Calculated properties

strontium magnesium nitride (Sr2MgN2) [I4/mmm] was studied in HSE06 hybrid DFT, where its calculated smallest valence-to-conduction band separation at the same k-point equals 0.31 eV and its calculated band gap including spin-orbit coupling equals 0.28 eV.
scandium aluminum antimonide (Sc32AlSb31) [Im-3m] was studied in r2SCAN meta-GGA (remark: the magnetic order is undecided), where its total magnetic moment per atom equals 0.14 μB/atom.
Within DFT (PBEsol), manganese silicide (Mn5Si3) [P6_3/mcm] (remark: the magnetic order is undecided) is found to have a maximum on-site magnetic moment of 1.79 μ_B, a magnetization of 0.00 T, an absolute DOS spin polarization at EF of 0.00 % and an energy by which FM order is favored over the best competing order of -12 meV per magnetic atom. Measurements on it find an ordered moment of 2.3 μB (for Mn, the largest of the sites' moments).
the Y-Zr-Ga compound YZrGa [P6_3/mmc] was studied in r2SCAN meta-GGA, where its maximum on-site magnetic moment equals 0.89 μ_B, its magnetization equals 0.29 T, its absolute DOS spin polarization at EF equals 9 % and its energy by which FM order is favored over the best competing order equals 9 meV per magnetic atom.
Within HSE06 hybrid DFT, strontium tantalum oxide (SrTa4O11) [P6_322] is found to have a calculated E_gap of 5.10 eV.
zirconium beryllium silicide (Zr2BeSi) [P2_1/m] was studied in r2SCAN meta-GGA, where its D_calc equals 5.35 g/cm³, its energy relative to the most stable decomposition products equals -3 meV/atom, its cohesive energy (E_coh) equals 5.65 eV per atom and its electronic DOS g(EF) equals 0.59 per eV per atom.
WP2O7 [Pa-3] was studied in a learned potential, harmonic, on a structure that the potential relaxed and DFT didn't, where its minimum optical mode frequency at Γ from a machine-learning force field (MLFF, imaginary modes negative) equals -116 cm-1, its highest Γ-point phonon frequency without LO-TO splitting (machine-learning potential) equals 1233 cm-1, its MLIP-predicted frequency of the softest cell-doubling mode (negative for an unstable mode) equals -122 cm-1, its largest imaginary phonon frequency from a machine-learning potential (given as negative, 0 if none) equals -122 cm-1 and its highest phonon frequency from a machine-learned interatomic potential equals 1233 cm-1.
Within MS2, the Pt-Zn-Ga compound PtZnGa [P4_2/mmc] is found to have an average volume per atom of 16.9 Å3/atom.
sodium copper thorium selenide (Na2Cu2ThSe4) [C2/m] was studied in HSE06 hybrid DFT, where its calculated smallest valence-to-conduction band separation at the same k-point equals 1.49 eV.
Gd7Sc8OsO16 [R3m] was studied in r2SCAN meta-GGA, where its heat of formation equals -2.81 eV per atom.
Within r2SCAN+U, lithium nickel iron oxide (Li5Ni2Fe5O12) [C2] is found to have a heat of formation of -1.81 eV per atom.
GeS2 [P6_3mc] was studied in vdW-DF-cx, where its D_calc equals 3.88 g/cm³ and its energy relative to the most stable decomposition products equals 61 meV/atom. Experiment gives GeS2 (phase not stated) a density of 3.09 g/cm³.
Within r2SCAN+rVV10, the (110) facet of ordered SnTe0.25S0.75 [Pmn2_1] is found to have an electron affinity Eea calculated with a semilocal XC functional of 3.75 eV and an IE (semilocal DFT) of 4.32 eV.
Within r2SCAN meta-GGA, the W-Re compound W3Re [Pm-3n] is found to have a calculated E_gap of 0.00 eV. Experimentally, it has a band gap of 0 eV (A15, a metal, no gap).
LiBe4P3 [R-3m] was studied in r2SCAN meta-GGA, where its heat of formation equals -0.44 eV per atom.
ordered Ba1.875Ca0.125Cu2O3 [Cm] was studied in r2SCAN meta-GGA, where its D_calc equals 5.00 g/cm³, its energy relative to the most stable decomposition products equals 54 meV/atom and its cohesive energy (E_coh) equals 4.75 eV per atom.
Within r2SCAN+D4, Bi3AsTe6 [Cm] is found to have a total magnetic moment per atom of 0.00 μB/atom.
Within r2SCAN+rVV10, the (121) facet of zirconium copper oxide (Zr6CuO) [P-1] is found to have a surface formation energy of 1.86 J/m2.
Within r2SCAN meta-GGA, Fe4O5 [Cmcm] is found to have a calculated E_gap of 0.00 eV.
Within r2SCAN+rVV10, Mg4Mo2O9 [P-3c1] is found to have a K0 of 169 GPa.
rubidium cobalt oxide (RbCo3O6) [C2/m] was studied in r2SCAN meta-GGA, where its maximum on-site magnetic moment equals 0.90 μ_B, its magnetization equals 0.00 T and its energy by which FM order is favored over the best competing order equals -26 meV per magnetic atom.
The (10-1) facet of monoclinic Nb2SrO6 was studied in r2SCAN meta-GGA, where its surface formation energy equals 1.02 J/m2.
SbAsTeSe2 [R3m] was studied in r2SCAN+rVV10, where its total magnetic moment per atom equals 0.00 μB/atom.
Within r2SCAN+D4, niobium telluride (NbTe3) [Cmcm] is found to have a total magnetic moment per atom of 0.00 μB/atom.